Calculations on BaZrSb (P4/nmm) with DFT (r2SCAN) (remark: the magnetic order is undecided) yield a highest magnetic moment on any atom of 0.19 μ_B, a Js of 0.00 T, an abs(P(EF)) of 0.00 % and an energy of the lowest non-ferromagnetic order relative to the ferromagnetic state of -2.4 meV per magnetic atom.
Calculations on LaY(BO3)2 (Pmc21, no. 26) with an estimate of Ce³⁺'s light (PBEsol ΔSCF and a learned potential's force constants, scaled to measurement) yield an estimated Ce³⁺ 5d→4f emission energy of 3.74 eV.
With r2SCAN+rVV10, we obtain for TcGaAl (P3212) a decomposition energy (negative if stable) of 21 meV per atom and a DOS(EF) of 0.63 per eV per atom.
Calculations on LiMg2AlTe4 (I-42m, no. 121) with an optimally tuned hybrid with spin-orbit coupling yield a computed band gap of 3.82 eV.
Calculations on a (0001)-oriented GaWTe3 surface (P3, no. 143) with r2SCAN+D4 yield a surface energy per unit area of 0.11 J m⁻².
Calculations on InGa2Te3 (C2/m, no. 12) with r2SCAN+rVV10 yield a ΔEf of -0.39 eV/atom.
Calculations on Bi2Sn2O7 (P212121, no. 19) with hybrid DFT (HSE06) yield a computed band gap of 3.77 eV. Experiment gives Bi2Sn2O7 (phase not stated) an optical gap of 2.75 eV (Tauc plot, hydrothermal powder, UV-vis diffuse reflectance).
With hybrid DFT (HSE06), we obtain for ordered InSb0.2As0.8 (I-4, no. 82) a computed smallest direct gap of 0.29 eV and a D_calc of 5.56 g/cm^3.